Computed values

| formula | space group | system | method | remark | result | measured |
|---|---|---|---|---|---|---|
| Mo | Im-3m | +1.5% uniaxial strain along [001] | r2SCAN | - | density of states within about 0.2 eV of the Fermi level 0.574 states/eV per atom; mean Fermi velocity 8.186 10⁵ m/s; Drude plasma energy (mean over directions) 8.595 eV; Drude plasma energy (in the basal plane) 8.607 eV; Drude plasma energy (along c) 8.573 eV; resistivity times mean free path, ρλ (mean over directions) 6.279 10⁻¹⁶ Ω m² | Mo (Im-3m): product of resistivity and mean free path = 6.2 10⁻¹⁶ Ω m² (film, 295 K, by Fuchs' model, Fuchs-Sondheimer fit of resistivity against thickness); unstrained Mo (Im-3m): plasma energy = 7.46 eV (by Drude fit to optical constants), plasma energy = 7.46 eV (Drude fit by eye to infrared optical constants) |
| Cd4HgSTe4 | R3m | - | PET-MAD-S 1.6+D3(BJ) (machine-learned potential) | - | shear modulus (Hill average) 11.83 GPa; Young's modulus (Hill average) 32.52 GPa; elastic constant C11 63.04 GPa; elastic constant C12 33.69 GPa; elastic constant C13 30.76 GPa; elastic constant C33 71.14 GPa | - |
| Cs2FCl | R-3m | - | PBEsol | - | formation energy -2.3 eV per atom | - |
| PdPt3 | I4/mmm | - | r2SCAN | - | density of states within about 0.2 eV of the Fermi level 1.758 states/eV per atom; mean Fermi velocity 3.227 10⁵ m/s; Drude plasma energy (mean over directions) 6.831 eV; Drude plasma energy (in the basal plane) 7.128 eV; Drude plasma energy (along c) 6.195 eV; resistivity times mean free path, ρλ (mean over directions) 4.738 10⁻¹⁶ Ω m² | - |
| LaZn2GaGe | Imm2 | - | PET-MAD-S 1.6 (machine-learned potential) | - | formation energy -0.6 eV per atom | - |
| CrMn2Ru | Fm-3m | - | PBEsol | doubtful | bulk modulus 170 GPa | - |
| Na2LiLu3S6 | C2/m | - | PBEsol | - | mean electronic relative permittivity 5.710; long-wavelength refractive index (mean over directions) 2.389 | - |
| MgCdSSe | P3m1 | P = 3 GPa | WC | - | electron effective mass 0.16 electron masses | - |
| Hg3ZnSe2Te2 | Amm2 | - | PBEsol | - | volume 30 Å³ per atom | - |
| GaScIn2N4 | Cmmm | - | PET-OMat-S (machine-learned potential) | - | formation energy -0.3 eV per atom | - |
| Sr2Li2CoO2S2 | I4/mmm | uniaxial strain ε = +0.75% along [001] | MACE-MPA-0 (machine-learned potential) | doubtful: it relaxed to a cell whose proportions differ from the given one's by over 8% | energy relative to the unstrained cell 0.254 meV/atom; uniaxial stress, positive in tension 0.665 GPa | - |
| 4H-ZnS | - | uniaxial strain ε = -1% along [11-20] | LDA | - | volume 19 Å³ per atom | unstrained ZnS (4-layer polytype, P63mc): volume = 19.81 Å³/atom (diffraction) |
| Y2CuO2 | I4/mmm | cell parameters taken from Y2AuO2 | r2SCAN | - | lowest optical phonon at the zone centre (negative if imaginary) 65.15 cm⁻¹ | - |
| LaZn2Ge2 | C2/m | - | PBEsol | - | volume 19 Å³ per atom | - |
| MgCu2SiSTe3 | Cm | - | HSE06 | - | computed band gap 1.8 eV | - |
| PbSiCSn | R3m | - | LDA | - | computed band gap 0.0 eV | - |
| Be2Zn2TeS3 | Pm | - | PBEsol | - | static dielectric constant 9 | - |
| YAlO3 | P2_1/m | - | r2SCAN | - | volume 13 Å³ per atom | YAlO3 (P63/mmc): volume = 12.34 Å³/atom (diffraction) |
| PH4Br | P4/nmm | - | HSE06+D3 | - | computed smallest direct gap 5.470 eV | - |
| GaAlTeS | P3m1 | -2.4% biaxial strain in the (0001) plane | PBEsol on HSE06 bands + SOC | doubtful | hole mobility at 300 K (mean over directions) 216.4 cm²/(V s); hole mobility at 300 K (in the strained plane, on average) 324.4 cm²/(V s); hole mobility at 300 K (normal to the strained plane) 0.343 cm²/(V s) | - |
| BeZn4S4Se | R3m | - | MACE-MPA-0 (machine-learned potential) | - | lowest optical phonon at the zone centre (negative if imaginary) 45.72 cm⁻¹ | - |
| TiIr5P | P4/mmm | cell parameters taken from TiPt5P | PBEsol | - | density of states within about 0.2 eV of the Fermi level 0.576 states/eV per atom | - |
| YSc2InN4 | Pmmm | +1.5% (010) biaxial strain | LAK | - | computed band gap 1.2 eV | - |
| BaTaNbO6 | Cm | - | MACE-MPA-0 (machine-learned potential) | - | transverse speed of sound in a polycrystal 2.617 km/s; elastic Debye temperature 343.0 K | - |
| PdAg7 | Fm-3m | - | HSE06 | - | bulk modulus 96 GPa | - |
| CdZn7S7Se | P3m1 | - | PET-OMAD-S (machine-learned potential) | - | shear modulus (Hill average) 30.29 GPa; Young's modulus (Hill average) 79.56 GPa; elastic constant C11 112.4 GPa; elastic constant C12 54.69 GPa; elastic constant C13 42.42 GPa; elastic constant C33 136.6 GPa | - |
| CsRbLi2Hg2Se4 | Cmm2 | - | PET-MAD-S 1.6 (machine-learned potential) | - | volume 30 Å³ per atom | - |
| Al6As5Sb | P3m1 | -1.5% (0001) biaxial strain | HSE06 | - | computed smallest direct gap 1.564 eV | - |
| ZrAgSn | F-43m | - | PBEsol | - | lowest optical phonon at the zone centre (negative if imaginary) 151.3 cm⁻¹ | - |
| CaCuAl6 | P4/mmm | - | MACE-MPA-0 (machine-learned potential) | - | bulk modulus 70 GPa | - |
| TlGaSSe | C2/m | - | rVV10 | - | bulk modulus 26 GPa | - |
| montroydite (HgO) | Pnma | +2.25% [100]/[001] shear strain | PET-OMAD-S+D3(BJ) (machine-learned potential) | without LO-TO splitting | highest zone-center phonon 576 cm⁻¹ | - |